Calculated properties

DFT (PBE) run on NbMoBC (Cmcm) finished: bulk modulus B = 296 GPa
r2SCAN meta-GGA run on PbHgF4 (P4/mmm) finished: bulk modulus B = 89 GPa
r2SCAN meta-GGA run on CaMgGe (Pnma) finished: bulk modulus B = 51 GPa
r2SCAN meta-GGA run on Y2Ni2Sn (Immm) finished: bulk modulus B = 97 GPa
r2SCAN meta-GGA run on YMgSi (I4/mmm) finished: bulk modulus B = 73 GPa
r2SCAN+rVV10 run on Ra2HgAs2 (Ibam) finished: bulk modulus B = 39 GPa
r2SCAN+rVV10 run on TaRuSb (F-43m) finished: bulk modulus B = 197 GPa
r2SCAN meta-GGA run on OsTe2 (Pa-3), nonmagnetic calculation finished: bulk modulus B = 140 GPa
r2SCAN meta-GGA run on brown phase BaNd2CuO5 finished: bulk modulus B = 134 GPa
DFT (PBE) run on LuNbNS (P63mc) finished: bulk modulus B = 164 GPa
DFT (PBE) run on Cr3C2 (Pnma) finished: bulk modulus B = 322 GPa [experiment: bulk modulus 292 GPa (powder, synchrotron XRD in a diamond anvil cell to 44.5 GPa)]
r2SCAN meta-GGA run on GdCdGa (P-62m) finished: bulk modulus B = 72 GPa
r2SCAN+rVV10 run on rocksalt PbPo finished: bulk modulus B = 42 GPa
r2SCAN meta-GGA run on K2La2Ti3O10 (I4/mmm) finished: bulk modulus B = 117 GPa
r2SCAN meta-GGA run on rutile GeO2 finished: bulk modulus B = 252 GPa [experiment: bulk modulus 265 GPa (rutile type, K' fixed at 4, high-pressure X-ray diffraction)]
r2SCAN+rVV10 run on Cs6RbTlO4 (P3m1) finished: bulk modulus B = 14 GPa